C4H14Cl4N2Pd (P21/c): calculated and measured properties

Volume. Calculations give 10.15 Å³/atom with r2SCAN+rVV10. Experiment gives 10.59 Å³/atom (293 K, diffraction).